formula	space group	case	theory	remark	result	observed
BaBiMg₂Sb	Cm, no. 8	-	DFT-r2SCAN	-	orientationally averaged electronic relative permittivity εr,∞ 9.572; direction-averaged n(0) 3.094	-
B₂BaS₅Sr	P1, no. 1	-	DFT-r2SCAN	-	orientationally averaged electronic relative permittivity εr,∞ 3.868; direction-averaged n(0) 1.967	-
Mg₃S₂Se₂Te₂Zn₃	Cm, no. 8	-	DFT-PBEsol	doubtful	orientationally averaged electronic relative permittivity εr,∞ 6.233; direction-averaged n(0) 2.497	-
chalcopyrite MgSiP2	I-42d	+1% uniaxial strain along [110]	r2SCAN+D3(BJ)	-	orientationally averaged electronic relative permittivity εr,∞ 7.730; direction-averaged n(0) 2.780	unstrained MgSiP2 (I-42d): electronic permittivity 7.622 (single crystal, along c, ellipsometry)
ordered In₀.₄Al₀.₆P₀.₂As₀.₈	I4̄m2, no. 119	8 GPa	DFT-PBEsol	doubtful	orientationally averaged electronic relative permittivity εr,∞ 10.18; direction-averaged n(0) 3.191	-
ordered FrLiHgTe₀.₅Se₁.₅	C2, no. 5	-	DFT-PBEsol	doubtful	orientationally averaged electronic relative permittivity εr,∞ 7.258; direction-averaged n(0) 2.694	-
BeCd₄S₅	I4̄, no. 82	0.5 GPa	N12	-	orientationally averaged electronic relative permittivity εr,∞ 5.663; direction-averaged n(0) 2.380; birefringence Δn (ne − no) 0.010	-
CaMg3As2N6	P1	-	DFT-PBEsol	-	orientationally averaged electronic relative permittivity εr,∞ 4.937; direction-averaged n(0) 2.222	-
ordered Rb₀.₅K₀.₅Ba₀.₅Sr₀.₅Br₃	R3, no. 146	same cell size and shape as RbKBaSrI₆	DFT-PBEsol	-	orientationally averaged electronic relative permittivity εr,∞ 2.479; direction-averaged n(0) 1.574; birefringence Δn (ne − no) -0.001	-
Au₂BaO₂	I4₁/amd, no. 141	-	r2SCAN+D3(BJ)-ATM	-	orientationally averaged electronic relative permittivity εr,∞ 5.964; direction-averaged n(0) 2.442	-
Ga₂SeSi	I4̄2d, no. 122	under biaxial strain of -0.5% in the (100) plane	r2SCAN+D3(BJ)	-	orientationally averaged electronic relative permittivity εr,∞ 11.02; direction-averaged n(0) 3.320	-
ordered In₀.₇₅Ga₀.₂₅Te₀.₂₅Se₀.₅S₀.₂₅	Pm, no. 6	-	DFT-r2SCAN	-	orientationally averaged electronic relative permittivity εr,∞ 10.30; direction-averaged n(0) 3.210	-
C₂SiZr	P3m1, no. 156	-	DFT-PBEsol	doubtful	orientationally averaged electronic relative permittivity εr,∞ 14.83; direction-averaged n(0) 3.851	-
KSrSb	P4/nmm	-	DFT-PBEsol	doubtful	orientationally averaged electronic relative permittivity εr,∞ 6.286; direction-averaged n(0) 2.507	-
ordered In₀.₅Ga₀.₅Se₀.₂₅S₀.₇₅	Pm, no. 6	-	HLE16	doubtful	orientationally averaged electronic relative permittivity εr,∞ 5.553; direction-averaged n(0) 2.357	-
cadmium telluride (CdTe)	-	-	DFT-r2SCAN	doubtful	orientationally averaged electronic relative permittivity εr,∞ 7.527; κl,avg (300 K) 6.309 W m⁻¹ K⁻¹; mean phonon thermal conductivity κph at 300 K, excluding phonon-isotope scattering 6.444 W m⁻¹ K⁻¹; direction-averaged n(0) 2.744	electronic permittivity 7.21 (sphalerite), thermal conductivity 5.85 W/(m K) (sphalerite, 300 K), refractive index 2.6 (zincblende, infrared)
AgAuGeMgS₄	I4̄, no. 82	-	SG4	doubtful	orientationally averaged electronic relative permittivity εr,∞ 7.811; direction-averaged n(0) 2.795	-
Ga₂MgS₂Te₂	C2, no. 5	-	DFT-PBEsol	-	orientationally averaged electronic relative permittivity εr,∞ 7.494; direction-averaged n(0) 2.738	-
ordered Cs₃Au₂Br₀.₅Cl₀.₅	I4/mmm, no. 139	-	DFT-PBEsol	-	orientationally averaged electronic relative permittivity εr,∞ 4.738; direction-averaged n(0) 2.177; birefringence Δn (ne − no) -0.104	-
CaTlInBr3Cl	Cm	-	DFT-PBEsol	-	orientationally averaged electronic relative permittivity εr,∞ 4.197; direction-averaged n(0) 2.049	-
Mg3Hf2TiIr3Ga3	Imm2	+3.6% biaxial strain in the (001) plane, other dimensions held	DFT-r2SCAN	doubtful	orientationally averaged electronic relative permittivity εr,∞ 19.63; direction-averaged n(0) 4.430	-
ordered SnSe₀.₅S₁.₅	C2, no. 5	-	DFT-PBEsol	-	orientationally averaged electronic relative permittivity εr,∞ 6.448; direction-averaged n(0) 2.539	-
ordered K₀.₂₅Na₀.₂₅Li₀.₅BeSb₀.₂₅P₀.₇₅	Cm, no. 8	-	DFT-PBEsol	doubtful	orientationally averaged electronic relative permittivity εr,∞ 8.539; direction-averaged n(0) 2.922	-
SiO2	C2	-	r2SCAN+D3(BJ)-ATM	-	orientationally averaged electronic relative permittivity εr,∞ 2.132; direction-averaged n(0) 1.460	SiO2 (amorphous): electronic permittivity 2.25; SiO2 (cristobalite): refractive index 1.487 (at 589 nm)
AsGaInS₃Sc	Cm, no. 8	-	DFT-r2SCAN	doubtful	orientationally averaged electronic relative permittivity εr,∞ 6.183; direction-averaged n(0) 2.487	-
AsBaHgNa	F4̄3m, no. 216	-	DFT-PBEsol	doubtful	orientationally averaged electronic relative permittivity εr,∞ 21.45; direction-averaged n(0) 4.631	-
Al₂As₄Sr₃	C2/c, no. 15	-	DFT-PBEsol	doubtful	orientationally averaged electronic relative permittivity εr,∞ 9.605; direction-averaged n(0) 3.099	-
AcAlO₄Sr	I4mm, no. 107	-	r2SCAN+D4	-	orientationally averaged electronic relative permittivity εr,∞ 3.874; direction-averaged n(0) 1.968; birefringence Δn (ne − no) 0.000	-
chalcopyrite zinc silicon phosphide	-	-	DFT-r2SCAN	-	orientationally averaged electronic relative permittivity εr,∞ 9.488; direction-averaged n(0) 3.080	electronic permittivity 9.26 (in the basal plane, 300 K, infrared reflectivity), refractive index 3.06 (at 900 nm, in the basal plane, 300 K)
AsBr₂Ca₃I	P4/mmm, no. 123	-	PBEsol+D3(BJ)	-	orientationally averaged electronic relative permittivity εr,∞ 5.500; direction-averaged n(0) 2.345	-
ordered Cd₀.₈Hg₀.₂S	I4̄m2, no. 119	-	DFT-PBEsol	doubtful	orientationally averaged electronic relative permittivity εr,∞ 7.368; direction-averaged n(0) 2.714	-
lead sesquioxide (Pb₂O₃)	P2₁/c, no. 14	uniaxial strain ∥ [100]: +3%, transverse dimensions constant	DFT-PBEsol	doubtful	orientationally averaged electronic relative permittivity εr,∞ 7.521; direction-averaged n(0) 2.742	-